crystal  symmetry  system  measured  method  modulus of rigidity (Hill average) [GPa]  VRH-averaged elastic modulus E [GPa]  single-crystal elastic constant C11 [GPa]  single-crystal elastic constant C12 [GPa]  single-crystal elastic constant C13 [GPa]
OZn  -  (0001) biaxial strain, ε = +1.2%  unstrained OZn (P63mc): Young's modulus 120 GPa (303 K), C11 207 GPa (300 K), C13 105.1 GPa (single crystal, 300 K); unstrained OZn (wurtzite, P63mc): C12 117.7 GPa (298 K); unstrained OZn (zincite, P63mc): shear modulus 46.8 GPa (298 K, isotropic average)  DFT (PBEsol)  40.39  110.5  200.1  120.3  105.2
ordered ZnS0.5Te0.5  R3m  -  -  DFT (PBEsol)  27.18  70.81  101.0  39.40  35.67